DFT results

* L12-ordered Fe3Pt, +3% uniaxial strain along [110]: optB88-vdW avg. Fermi velocity v_F 3.043 10⁵ m/s, spin polarization around the Fermi energy -58.04 %, largest on-site spin moment 2.730 Bohr magnetons [experiment: unstrained Fe3Pt (Pm-3m): ordered moment = 2.7 μB (for Fe)]
* Be2ZnCd2SSe4 in Cc, P1 order with 58% unlike pairs: PET-MAD-S 1.6 (machine-learned potential) G_H 29.62 GPa, E_VRH 76.45 GPa, maximum phonon frequency at Γ (simulation cell) 510.6 1/cm, E − E(Cm order, 42% unlike pairs) -0.853 meV atom⁻¹, Poisson's ratio (Hill) 0.290, isotropic aggregate V_P 4.484 km s⁻¹
* C12F8N4S2 in C2/m: r²SCAN+rVV10 volume 12 Å³/atom
* Ba2FeZnN in P4/mmm, tetragonal: HSE (remark: not the ground state; doubtful) stiffness matrix element C33 248.7 GPa, stiffness matrix element C44 18.69 GPa, Poisson's ratio (Hill) 0.279, isotropic aggregate V_P 4.088 km s⁻¹, transverse wave speed c_T in a polycrystalline solid 2.262 km s⁻¹, Debye temperature from elastic constants 261.6 K
* ZrTi2GeO8 in Cm, monoclinic, at 5 GPa: GGA-PBEsol electron band mass 1.05 m_0
* Ta2Pt2S6TeSe in Cm: HSE calculated VBM–CBM gap 0.0 eV
* VIrSi in P-62m, hexagonal: PBEsol+SOC DOS within ~0.2 eV of E_F 0.964 states/eV per atom, largest on-site spin moment 0.913 Bohr magnetons, maximum absolute site-resolved orbital moment m_orb 0.029 Bohr magnetons
* B2 IrAl in Pm-3m, cubic, +0.75% uniaxial strain along [001]: HSE (remark: doubtful) avg. Fermi velocity v_F 6.425 10⁵ m/s
* SrPd2AsP3 in Imm2, orthorhombic, +1.6% biaxial strain in the (010) plane: mBEEF calculated VBM–CBM gap 0.0 eV
* Rb2GeBr2I2 in I4/mmm: WC formation enthalpy -1.5 eV per atom
* MgAgGaTe3 in Cm, monoclinic: r²SCAN volume 32 Å³/atom
* Ba2SrCdTe4 in Cmmm, orthorhombic: DFT-LDA (remark: doubtful: it includes the strain energy of another functional's geometry) relative energy E_rel (reference: P2/m ordering) 60.51 meV atom⁻¹
* AlCu7 in P2/m: PET-OMat-S (machine-learned potential) volume 12 Å³/atom
* NiCo6Ge in P-6m2, hexagonal, +1.5% biaxial strain in the (0001) plane: vdW-DF2 magnetic moment 1.2 Bohr magnetons per atom
* Sc2GaF9 in P-3m1, -3.6% uniaxial strain along [0001]: r²SCAN (remark: doubtful) electron band mass 4.08 m_0
* Cd3Zn2Se3Te2 in Cm, monoclinic: PBE0 calculated minimum direct band gap 1.941 eV
* Zr4HfAlN6 in C2/m, monoclinic, -1% biaxial strain in the (001) plane: r²SCAN unit cell dimension a 12.24 Å, length of lattice vector b 3.227 Å, c-axis lattice parameter 8.085 Å, ρ 7.141 g/cm^3, mean nearest-neighbour (NN) spacing 2.041 Å, smallest first-neighbour distance of zirconium 2.034 Å
* InAl3AsPSb2 in I212121, on the lattice of InGa3AsPSb2: HSE12s calculated VBM–CBM gap 1.6 eV
* LiPt4Ni2Pd2 in Imm2, orthorhombic: PET-OMat-S (machine-learned potential) formation enthalpy -0.1 eV per atom
* CuHg2GaTe4 in I-4, tetragonal: GGA-PBEsol volume 30 Å³/atom
* NbW5Mo in Fmm2, orthorhombic, -2% biaxial strain in the (010) plane: r²SCAN volume 16 Å³/atom
* W4S3Se5 in Pm, +0.8% biaxial strain in the (001) plane: PET-MAD-S 1.6+D3(BJ) (machine-learned potential) volume 20 Å³/atom
* MoRh in P4/mmm, tetragonal, -0.8% biaxial strain in the (001) plane: GGA-PBEsol DOS within ~0.2 eV of E_F 0.522 states/eV per atom, avg. Fermi velocity v_F 7.322 10⁵ m/s, strain energy per atom 2.901 meV atom⁻¹, mean in-plane stress σ_∥ (positive = tensile) -4.072 GPa
* B11 TiAg in P4/nmm, -1.6% uniaxial strain along [110]: HSE (remark: doubtful) DOS within ~0.2 eV of E_F 0.284 states/eV per atom, avg. Fermi velocity v_F 5.274 10⁵ m/s